First-principles data

AsS (#15), under 3 GPa pressure / rev-vdW-DF2 / volume 21.5 Å³ per atom; vs observed: AsS (C2/c) at ambient pressure: volume = 25.38 Å³/atom (diffraction)
PbSn2ZnTe4 (#25) / SevenNet-0 (machine-learned potential) / lowest optical phonon at the zone centre (negative if imaginary) -94.49 cm⁻¹
hexagonal CsVCl3 (#194) / r2SCAN / formation energy -1.98 eV per atom
Ru2Co7Ni (#156), under 20 GPa pressure / r2SCAN / density of states within about 0.2 eV of the Fermi level 0.829 states/eV per atom / spin polarisation near the Fermi level -31.91 % / largest spin moment on one atom 1.820 μB